Computed values

corundum-type Ti2O3 (R-3c) by DFT-PBEsol → cell volume per atom 10 Å³/atom; vs observed: volume 10.44 Å³/atom (diffraction)
ZrPt6Si4 (P-6m2) by mBEEF → cell volume per atom 15 Å³/atom
Ir2In3 (P-3m1) by DFT-PBEsol → cell volume per atom 19 Å³/atom
Cs2NaCaF6 (Fm-3m), at 6 GPa by vdW-DF2 → cell volume per atom 17 Å³/atom
ZrSiO4 (I41/amd), +1.5% biaxial strain in the (110) plane by vdW-DF-C09 → cell volume per atom 11 Å³/atom; vs observed: unstrained ZrSiO4 (I41/amd): volume 10.86 Å³/atom (diffraction)
W2Nb (Cmcm) by DFT-r2SCAN → cell volume per atom 17 Å³/atom
CaSc2Ir3 (P4/mmm) by DFT-r2SCAN → cell volume per atom 18 Å³/atom
ZnAl2SnO6 (R3) by DFT-r2SCAN → cell volume per atom 10 Å³/atom
ordered MgSn0.5Ge0.5As2 (I-4) by DFT (LDA) → cell volume per atom 25 Å³/atom
B20 RuGe, -3% [001] uniaxial strain by SOGGA → cell volume per atom 14 Å³/atom
PbSiGe2 (C2/m) by r2SCAN+rVV10 → cell volume per atom 26 Å³/atom
RuIrAu2 (I-4m2) by DFT (LDA) → cell volume per atom 15 Å³/atom